Simulation summary

[MACE-MPA-0 (machine-learned potential)] tetragonal silica (SiO2) in No. 82 (remark: doubtful): volume = 16.6 Å³/atom [experimental value: SiO2 (P3221): volume = 12.56 Å³/atom (298 K, diffraction)]
[RPBE] orthorhombic TiTaO4 in No. 65: magnetic moment = 0.10 μB/atom